[HSE06] BaCaZnAs2 (Cmc21): calculated min. direct gap = 1.22 eV, calculated Eg^SOC = 0.98 eV
[HSE06] rock-salt GeS: calculated min. direct gap = 0.08 eV, calculated Eg^SOC = 0.06 eV, calculated smallest direct gap including spin–orbit coupling (SOC) = 0.06 eV; vs measured: GeS (Pnma): smallest direct gap = 1.6 eV (single crystal, room-temperature absorption); GeS (phase not stated): band gap = 1.65 eV (direct)
[r2SCAN+rVV10] orthorhombic Bi9AlCa11 (#45): calculated min. direct gap = 0.96 eV, calculated Eg^SOC = 0.61 eV
[HSE06] tetragonal ordered Sr0.8Ca0.2Te (#139): calculated min. direct gap = 2.46 eV, calculated Eg^SOC = 2.09 eV, calculated smallest direct gap including spin–orbit coupling (SOC) = 2.16 eV
[r2SCAN+rVV10] C10H6F2N4 (P-1): calculated min. direct gap = 1.71 eV
[HSE06] tetragonal VCs2Cl6 (#139): calculated min. direct gap = 2.41 eV
[HSE06] monoclinic C16H13ClN2O3 (#9): calculated min. direct gap = 3.34 eV, calculated Eg^SOC = 3.21 eV
[HSE06] orthorhombic CuGdO3 (#62): calculated min. direct gap = 1.58 eV
[r2SCAN+rVV10] triclinic C10H8N2O4S (#2): calculated min. direct gap = 2.30 eV
[HSE06] Ba2CuAuSb2 (P-6m2): calculated min. direct gap = 0.22 eV, calculated Eg^SOC = 0.00 eV
[HSE06] CsPbCoCl5 (C2/c): calculated min. direct gap = 3.99 eV, calculated Eg^SOC = 3.82 eV
[r2SCAN+rVV10] monoclinic CdKPS4 (#11): calculated min. direct gap = 2.50 eV
[HSE06] monoclinic LaNaCsF5 (#15): calculated min. direct gap = 8.05 eV, calculated Eg^SOC = 8.00 eV
[HSE06] monoclinic AuYSrTe3 (#11): calculated min. direct gap = 1.06 eV, calculated Eg^SOC = 0.78 eV, calculated smallest direct gap including spin–orbit coupling (SOC) = 0.98 eV
[HSE06] K4Mg3Cl10 (I4/mmm): calculated min. direct gap = 6.53 eV, calculated Eg^SOC = 6.11 eV
[HSE06] orthorhombic K2SbCl3F2 (#19): calculated min. direct gap = 5.23 eV, calculated Eg^SOC = 5.08 eV, calculated smallest direct gap including spin–orbit coupling (SOC) = 5.10 eV; vs measured: K2SbCl3F2 (phase not stated): optical gap = 4.01 eV
[HSE06] Li2MgMnBr6 (R3): calculated min. direct gap = 4.84 eV
[HSE06] triclinic CuDy2Ge4O12 (#2) (remark: 4f levels left out): calculated min. direct gap = 4.60 eV
[HSE06] tetragonal PbS (#139): calculated min. direct gap = 2.03 eV, calculated Eg^SOC = 1.03 eV, calculated smallest direct gap including spin–orbit coupling (SOC) = 1.65 eV; vs measured: PbS (phase not stated): band gap = 0.4 eV (298 K, depends on assumed effective masses, p-n junction measurements); PbS (rocksalt, Fm-3m): smallest direct gap = 0.41 eV (300 K)
[HSE06] double perovskite TaHoEu2O6 (remark: 4f levels left out): calculated min. direct gap = 2.11 eV
[HSE06] tetragonal PtK3F7 (#127): calculated min. direct gap = 4.91 eV, calculated Eg^SOC = 4.82 eV, calculated smallest direct gap including spin–orbit coupling (SOC) = 4.82 eV
[HSE06] RbAlMo2O8 (P-3m1): calculated min. direct gap = 5.43 eV, calculated Eg^SOC = 5.43 eV
[HSE06] trigonal IrFe2Ba3O9 (#164): calculated min. direct gap = 1.84 eV
[HSE06] orthorhombic ThMnSe3 (#63): calculated min. direct gap = 1.71 eV, calculated Eg^SOC = 1.31 eV
[r2SCAN+rVV10] triclinic C12H10Cl2N6O8 (#2): calculated min. direct gap = 1.69 eV
[HSE06] Sr3CaBr8 (R-3m): calculated min. direct gap = 5.47 eV, calculated Eg^SOC = 5.40 eV
[HSE06] PHSeS (P1): calculated min. direct gap = 0.14 eV, calculated Eg^SOC = 0.10 eV, calculated smallest direct gap including spin–orbit coupling (SOC) = 0.10 eV
[HSE06] trigonal ScBaNaBr6 (#163): calculated min. direct gap = 4.74 eV, calculated Eg^SOC = 4.62 eV
[HSE06] KPtPaSe3 (Cmcm): calculated min. direct gap = 1.29 eV, calculated Eg^SOC = 1.14 eV, calculated smallest direct gap including spin–orbit coupling (SOC) = 1.18 eV
[HSE06] monoclinic SrBa2F8 (#12): calculated min. direct gap = 2.97 eV
[GW (G₀W₀@r2SCAN)] orthorhombic MnB4O7 (#63): calculated min. direct gap = 7.94 eV, calculated Eg^SOC = 7.93 eV, VBM quasiparticle weight Z = 0.80, renormalisation factor Z at the conduction-band minimum = 0.79
[HSE06] monoclinic IrTaSe4 (#8): calculated min. direct gap = 1.05 eV, calculated Eg^SOC = 0.73 eV, calculated smallest direct gap including spin–orbit coupling (SOC) = 0.96 eV